Computed values

| compound | space group | case | method | remark | result | expt. |
|---|---|---|---|---|---|---|
| Mn1 Si5 Y3 | P-62m | - | r2SCAN meta-GGA | - | average volume per atom 19 Å3/atom | - |
| Ca1 O6 Si1 Te1 | P312 | - | HSE06 hybrid DFT | - | calculated E_gap 5.5 eV | - |
| Hf3 Os2 Pd2 | I4/mmm | - | DFT (PBEsol) | - | ΔEf -0.7 eV per atom | - |
| GaAl3O6 | R-3c | (0001) surface, slab: large | the study of adsorption in HSE06 (starting from r²SCAN's structures) | - | ΔE_ads(OH) at the HSE06 level 1.42 eV | - |
| As1 Cs1 Ir2 Si1 | P4/nmm | - | a learned potential, on a structure that the potential relaxed and DFT didn't | - | equilibrium volume V0 from ML force field relaxation only (no DFT relaxation) 23.22 Å3/atom; E_f (MLIP energy and geometry, not DFT-relaxed) -0.420 eV per atom; ML-potential decomposition energy (negative if stable, structure relaxed by the potential and not by DFT) 113 meV/atom | - |
| magnesium hexafluorozirconate | R-3 | - | r2SCAN meta-GGA | - | mass per unit volume 3.15 g/cm³; formation energy with respect to competing phases -3 meV/atom; cohesive energy Ec 5.54 eV per atom | - |
| Al1 Pd4 | I4/m | - | r2SCAN meta-GGA | - | shear modulus G 40 GPa; E-modulus 112 GPa | - |
| C8 Cs1 Te1 | C2/m | - | r²SCAN+rVV10 | - | ΔEf -0.2 eV per atom | - |
| NaTh2Ga2Ge2N2 | R-3m | - | r²SCAN+rVV10 | - | average volume per atom 20 Å3/atom | - |
| Li2CO3·H2O | P21/c | - | HSE06+D3 | - | average volume per atom 8 Å3/atom | - |
| Ag1 Se5 Sn4 | I4/m | - | r²SCAN+rVV10 | - | bulk modulus K 60 GPa | - |
| ordered Ti3In0.5Ga0.5 | Pm-3 | (321) face | DFT (PBEsol) | - | surface energy per unit area 2.1 J/m^2 | - |
| Ag1 P3 Si2 | Cmc21 | H_i defect | r²SCAN+rVV10, against HSE06's band edges | - | donor depth below Ec 0.52 eV; acceptor ionisation energy (EA − EV) 1.21 eV; min(ET − EV, EC − ET) for the deepest defect level 0.52 eV; E_f(H_i⁺, EF = E_VBM) 0.34 eV | - |
| Ca1 Co1 I4 Sb1 Sc2 | R3m | - | r²SCAN+rVV10 | - | average volume per atom 31 Å3/atom | - |
| paraelectric antimony sulfoiodide | - | - | r²SCAN+rVV10 | - | bulk modulus K 21 GPa | - |
| rubidium metaborate | R-3c | - | r2SCAN meta-GGA | - | shear modulus G 12 GPa; E-modulus 33 GPa | - |
| Sr2Bi | P4/nmm | - | r2SCAN meta-GGA | - | calculated minimum vertical gap between the valence and conduction bands 0.64 eV | - |
| As1 B15 Cu16 S16 Se16 | P1 | - | r²SCANh | - | net magnetic moment μ 0.0 μB per atom | - |
| Ge1 Te2 Y3 | I4/mmm | - | r2SCAN meta-GGA | - | ΔEf -1.5 eV per atom | - |
| L12 Fe3Pt | Pm-3m | element: Pt | r2SCAN meta-GGA | - | surface energy of the most stable facet and termination 1.71 J/m^2; work function of the most stable termination of the lowest-energy surface 5.03 eV; Pt fraction of the lowest-energy surface in top view 62 % | - |
| H3 Li3 Pd2 | Pmmm | - | r2SCAN meta-GGA | - | mass per unit volume 4.71 g/cm³; cohesive energy Ec 2.88 eV per atom; electronic density of states at the Fermi level N(EF) 0.164 per eV per atom | - |
| Ho3 Lu1 O14 Pb4 | R-3m | - | r2SCAN meta-GGA | - | average volume per atom 14 Å3/atom | - |
| Al3 As9 Dy4 Zn3 | P-3m1 | - | r2SCAN meta-GGA | 4f moments left out | net magnetic moment μ 0.0 μB per atom | - |
| Al1 As4 K6 Li1 Mg4 Sb2 | C222 | - | r²SCAN+rVV10 | - | average volume per atom 27 Å3/atom | - |
| Ca1 Hg1 Mo2 O8 | I-4 | - | r²SCAN+rVV10 | - | ΔEf -2.2 eV per atom | - |
| Ag2 Sb1 Tb5 | Fmmm | (131) face | r²SCAN+rVV10 | - | surface energy per unit area 1.2 J/m^2 | - |
| ordered AcAs0.25P0.75 | Pm-3m | - | HSE06 with spin-orbit coupling | - | calculated E_gap 0.3 eV | - |
| Ge1 Ti2 | P63/mmc | - | r2SCAN meta-GGA | - | maximum local magnetic moment 0.41 μB; volume magnetization μ0M 0.00 T; abs(P(EF)) 0.00 %; E(lowest non-FM order) − E(FM) -7 meV per magnetic atom | - |
| Cu3PSe2S2 | Pc | - | r2SCAN meta-GGA | - | ΔEf -0.3 eV per atom | - |
| K2(HCO3)F·H2O | P21/m | - | r²SCAN+rVV10 | - | average volume per atom 12 Å3/atom | volume = 12.69 Å³/atom (173 K, diffraction) |
| As2 F6 Hg6 S2 Si1 | P3m1 | - | r²SCAN+rVV10 | - | ΔEf -1.5 eV per atom | - |
| InAl3Sb4 | P-4m2 | - | r²SCAN+rVV10 | - | net magnetic moment μ 0.0 μB per atom | - |